Calculated properties

Formula; Space group; Case; lab value; Theory; Remark; Result
Pt2Si; No. 189; ε_biax = -1.5% in the (0001) plane; unstrained Pt2Si (I4/mmm): volume = 15.49 Å³/atom (diffraction); PBEsol; -; volume 14.3 Å³/atom
HfGeSiO6; P2; -; -; PBEsol; -; mean electron effective mass 0.64 m_e
Cd2PbP2; No. 115; -; -; PET-MAD-S 1.6 (machine-learned potential); -; "shear modulus (Hill average) 14.00 GPa; Young's modulus (Hill average) 38.99 GPa; elastic constant C11 96.85 GPa; elastic constant C12 39.23 GPa; elastic constant C13 42.23 GPa; elastic constant C33 105.8 GPa"
Au2In6Sn; No. 164; 33% unlike-species pairs, P3m1 ordering; -; LDA; doubtful; density of states within about 0.4 eV of the Fermi level 0.356 states/eV per atom
Cs2YAgCl6; No. 139; -; -; HSE06@PBE; -; computed band gap 5.52 eV
Hf2ZrS3Se3; -; two-dimensional crystal, +1% uniaxial strain along the shortest lattice vector; -; HSE06@PBE; -; electron affinity 4.69 eV
La2Sc2N3F3; Pm; -; -; PBEsol; -; mean electron effective mass 0.92 m_e
HfZr3N4; No. 12; -; -; r2SCAN; -; density of states within about 0.2 eV of the Fermi level 0.311 states/eV per atom
rock salt CsCl; No. 225; -; CsCl (CsCl type, Pm-3m): band gap = 8.3 eV (mostly low-temperature values); PBE0; -; computed smallest direct gap 6.941 eV
NbWGeSi3; No. 8; at 8 GPa; -; r2SCAN; -; density of states within about 0.2 eV of the Fermi level 0.234 states/eV per atom
VHf; No. 221; -; -; PBEsol; not the ground state; "elastic constant C12 91.72 GPa; elastic constant C44 29.39 GPa; largest spin moment on one atom 1.359 μB; Poisson's ratio (Hill average) 0.389; longitudinal speed of sound in a polycrystal 3.554 km/s; transverse speed of sound in a polycrystal 1.517 km/s"
CoMnCS; Pmn21; -; -; MACE-MPA-0 (machine-learned potential); doubtful: it relaxed to a cell whose proportions differ from the given one's by over 8%; formation energy -0.02 eV/atom